First-principles data

## Mg2CdSeS2 (No. 36)
r²SCAN+rVV10 results
lattice thermal conductivity in its best direction at 300 K by the Boltzmann equation in r2SCAN: 7.46 W/(m K)

## zirconium telluride ZrTe4 (No. 11), temperature: 300, grain: 50
Boltzmann equation in PET-MAD, on a structure that the potential relaxed and DFT didn't results
mean lattice thermal conductivity at 300 K by the Boltzmann equation in a learned potential: 1.47 W/(m K)
lattice thermal conductivity in its best direction at 300 K by the Boltzmann equation in a learned potential: 3.33 W/(m K)
lattice thermal conductivity in its worst direction at 300 K by the Boltzmann equation in a learned potential: 0.16 W/(m K)
ratio of the best direction's lattice thermal conductivity to the worst's at 300 K by the Boltzmann equation in a learned potential: 20.28
mean lattice thermal conductivity with one isotope of each element at 300 K by the Boltzmann equation in a learned potential: 1.48 W/(m K)
mean width of the phonons, as a share of their frequency, at 300 K by the Boltzmann equation in a learned potential: 2.90 %

## lanthanum tantalum nitride La4TaN5 (No. 87)
r²SCAN results
ratio of the second-greatest to the greatest of the three principal plasma energies: 0.80
share of sunlight that a flat surface absorbs: 62 %
transmittance of daylight through a film 200 nm thick: 7 %
plasmonic quality −ε1/ε2 at 555 nm: 0.00
reflectance at 555 nm: 23 %
contrast of the reflectance between polarisations at 555 nm: 0 points

## lithium copper indium selenide LiCuIn2Se4 (No. 82)
r²SCAN+rVV10 results
formation energy: -0.78 eV/atom

## copper manganese gallium sulfide CuMnGaS3 (No. 8)
r²SCAN results
remark: without scattering by spins
lattice thermal conductivity along a at 300 K by the Boltzmann equation in r2SCAN: 7.05 W/(m K)
lattice thermal conductivity along b at 300 K by the Boltzmann equation in r2SCAN: 8.55 W/(m K)
lattice thermal conductivity along c at 300 K by the Boltzmann equation in r2SCAN: 7.15 W/(m K)
mean lattice thermal conductivity with one isotope of each element at 300 K by the Boltzmann equation in r2SCAN: 7.71 W/(m K)
lattice thermal conductivity in its best direction at 300 K by the Boltzmann equation in r2SCAN: 8.55 W/(m K)

## ZnBeSi2N4 (Pc)
HSE results
formation energy: -1.06 eV/atom

## Mn3OF5 (No. 65), temperature: 300
Boltzmann equation in r²SCAN results
mean width of the phonons, as a share of their frequency, at 300 K by the Boltzmann equation in r2SCAN: 3.15 %
share of the lattice thermal conductivity that is tunnelling between modes at 300 K by the Boltzmann equation in r2SCAN: 13.32 %

## magnesium manganese titanium oxide MgMnTi2O6 (No. 146)
r²SCAN results
density: 4.30 g/cm³
energy above competing phases: 3 meV/atom
cohesive energy: 6.16 eV/atom

## barium titanium niobium oxide BaTi2Nb2O6 (No. 123)
r²SCAN results
highest vibration at Γ, without the longitudinal shift: 622 cm⁻¹

## BeHgSi2P4 (No. 82)
r²SCANh results
formation energy: -0.27 eV/atom

## SnNbO4 (Cm)
r²SCAN results
mean screening shift of O 1s: 1.06 eV

## lanthanum terbium telluride La6TbTe8 (No. 225)
r²SCAN results
volume: 35.9 Å³/atom

## O1-NiO2
r²SCAN+U results
volume: 10.3 Å³/atom

## Li2AgIn (F-43m)
r²SCAN results
volume: 17.5 Å³/atom
observed: volume = 17.74 Å³/atom (diffraction)

## double perovskite Sr2AlTaO6 (Fm-3m)
r²SCAN results
density: 6.74 g/cm³
energy above competing phases: -55 meV/atom
cohesive energy: 6.59 eV/atom

## Bi2SeS2 (No. 166)
r²SCAN results
remark: the doped crystal may be unstable
electron-phonon coupling λ with 0.05 electrons per atom in r2SCAN: 0.64
logarithmic mean energy of the phonons that couple with 0.05 electrons per atom in r2SCAN: 6.3 meV
superconducting temperature by anisotropic theory with 0.05 electrons per atom in r2SCAN: 1.7 K
superconducting temperature with 0.05 electrons per atom in r2SCAN: 1.7 K